First-principles data

We ran mBEEF on Mg5VO6 in C2/m and found that its net spin moment is 0.25 μB/atom.

When a (11-20)-oriented surface of Fe2CoNi in #160 (7.4 Å thick layer) is calculated with HSE06, the net spin moment is 2.25 μB/atom.

We ran WC on a (010)-oriented surface of Ca2CoTeO6 in #14 (11.2 Å thick layer) and found that its net spin moment is 0.40 μB/atom.

When Ni5Ge in #65 is calculated with LDA, the net spin moment is 0.10 μB/atom.

We ran r2SCAN+rVV10 on NaCrSe2 in R3m and found that its net spin moment is 0.75 μB/atom. Experimentally, NaCrSe2 (R-3m) has a saturation moment per atom of 0.75 μB (single crystal, in a saturating field, 2 K, SQUID magnetometry).

We ran HISS on CrCo3 in #221 and found that its net spin moment is 1.88 μB/atom.

When NpCl4 in #141 is calculated with PBEsol, the net spin moment is 0.60 μB/atom.

We ran r2SCAN on a (110) film of CrIr4 (about 8 Å thick ({210} on the underlying cubic axes)) and found that its net spin moment is 0.51 μB/atom.

We ran PBEsol on MnPtPdNi5 in #123 and found that its net spin moment is 0.74 μB/atom.

When a sheet of MnS2 in P-3m1 (2 layers) is calculated with rVV10, the net spin moment is 0.98 μB/atom.

When a (100)-oriented surface of La3Fe2B2N3 in #139 (3.6 Å thick layer) is calculated with r2SCAN, the net spin moment is 0.63 μB/atom.

We ran mBEEF on CrPdAs in #62 and found that its net spin moment is 1.07 μB/atom.

When the (100) surface of Rh4Ni3Ge in I4/mmm (9.5 Å film) is calculated with r2SCAN (remark: doubtful), the net spin moment is 0.58 μB/atom.

We ran PBEsol on a (010)-oriented surface of BaVSn2F8 in #2 (16.5 Å thick layer) and found that its net spin moment is 0.25 μB/atom.

When Cs2Fe4Sb3P in #38 is calculated with TM, the net spin moment is 0.40 μB/atom.

We ran HSEsol on a (100)-oriented surface of MnAuAg in #107 (5.0 Å thick layer) and found that its net spin moment is 1.58 μB/atom.